Crystal & Symmetry & System & Theory & Result & measured \\
\hline
TaTiNb$_{5}$Pd & #71 & +2.4% uniaxial strain along [100] & r²SCAN & a-axis length 6.634 Å; b 6.439 Å; lattice parameter c 6.524 Å; volumetric mass density 9.531 g/cm^3; mean nearest-neighbour (NN) spacing 2.829 Å; minimum first-shell coordination distance d$_{min}$ of Pd 2.829 Å & - \\
Kr & #225 & - & HSE06+D3 & a-axis length 6.022 Å; volumetric mass density 2.549 g/cm^3; mean nearest-neighbour (NN) spacing 4.258 Å; minimum first-shell coordination distance d$_{min}$ of Kr 4.258 Å; maximum first-shell Kr–neighbour separation r$_{max}$ 4.258 Å & a = 5.721 Å (fcc, 80 K); Kr (solid, Fm-3m): density 2823 kg/m³ (117 K) \\
In5GaP4Sb2 & Cm & +0.8% biaxial strain in the (001) plane & r²SCAN & a-axis length 16.03 Å; b 4.289 Å; lattice parameter c 10.12 Å; volumetric mass density 5.022 g/cm^3; mean nearest-neighbour (NN) spacing 2.552 Å; minimum first-shell coordination distance d$_{min}$ of Ga 2.367 Å & - \\
Ba2PdNiSb2 & P-6m2 & - & GGA-PBEsol & a-axis length 4.466 Å; lattice parameter c 9.771 Å; volumetric mass density 6.723 g/cm^3; mean nearest-neighbour (NN) spacing 2.898 Å & - \\
Mg4SSe2Te & C222 & P-4m2 order & HSE & a-axis length 4.262 Å; lattice parameter c 11.87 Å; volumetric mass density 3.196 g/cm^3; mean nearest-neighbour (NN) spacing 2.567 Å & - \\
Pb$_{4}$Ge$_{7}$C$_{5}$ & #6 & - & r²SCAN & a-axis length 5.434 Å; b 3.233 Å; lattice parameter c 18.14 Å; volumetric mass density 7.283 g/cm^3; mean nearest-neighbour (NN) spacing 2.084 Å; β (conventional cell) 90.19 degrees & - \\
BaSrLaTaO$_{6}$ & #8 & - & HSE & a-axis length 10.35 Å; b 6.037 Å; lattice parameter c 6.077 Å; volumetric mass density 6.818 g/cm^3; mean nearest-neighbour (NN) spacing 2.154 Å; β (conventional cell) 124.7 degrees & - \\
MoS$_{2}$ & #187 & at 2 GPa & r2SCAN+rVV10 & a-axis length 3.156 Å; lattice parameter c 18.63 Å; volumetric mass density 4.961 g/cm^3; mean nearest-neighbour (NN) spacing 2.397 Å; average distance from the S site to its 3 nearest neighbors 2.397 Å & MoS2 (molybdenite, P63/mmc) at ambient pressure: density 5.06 g/cm³ \\
Mn8Co10NiPd & I4/mmm & at 5 GPa & GGA-PBEsol & a-axis length 3.923 Å; lattice parameter c 28.34 Å; volumetric mass density 9.090 g/cm^3; mean nearest-neighbour (NN) spacing 2.395 Å; minimum first-shell coordination distance d$_{min}$ of Co 2.347 Å; maximum first-shell Co–neighbour separation r$_{max}$ 2.798 Å & - \\
C48H26N20 & P-1 & - & rVV10 & a-axis length 6.777 Å; b 10.64 Å; lattice parameter c 14.20 Å; volumetric mass density 1.474 g/cm^3; mean nearest-neighbour (NN) spacing 1.163 Å; minimum first-shell coordination distance d$_{min}$ of N 1.031 Å & a = 6.886, b = 10.615, c = 14.45 Å (single crystal, 200 K, single-crystal X-ray diffraction, on the paper's own axes) \\
Ta$_{3}$Ti$_{2}$W$_{3}$ & #71 & - & r²SCAN & a-axis length 3.233 Å; b 4.537 Å; lattice parameter c 18.38 Å; volumetric mass density 14.66 g/cm^3; mean nearest-neighbour (NN) spacing 2.733 Å; minimum first-shell coordination distance d$_{min}$ of W 2.681 Å & - \\
Sb$_{2}$PTe$_{3}$ & #8 & -1% uniaxial strain along [001] & r2SCAN+D3(BJ) & a-axis length 49.29 Å; b 4.145 Å; lattice parameter c 7.129 Å; volumetric mass density 6.043 g/cm^3; mean nearest-neighbour (NN) spacing 2.769 Å; minimum first-shell coordination distance d$_{min}$ of P 2.534 Å & - \\